First-principles data

Compound & Symmetry & Case & Theory & Lattice thermal conductivity along c at 300 K by the Boltzmann equation in r2SCAN [W/(m K)] & measured \\
\hline
Cu2S & P43212 & temperature: 300 & r²SCAN & 0.87 & Cu2S (phase not stated): thermal conductivity = 0.00418 W/(cm K) (293.2 K) \\
MgTlAs & P2$_{1}$/m, #11 & temperature: 300 & r²SCAN & 0.81 & - \\
stannite copper zinc tin sulfide & - & temperature: 300 & r²SCAN & 9.48 & thermal conductivity = 3 W/(m K) (300 K, measured total conductivity of a poor electrical conductor) \\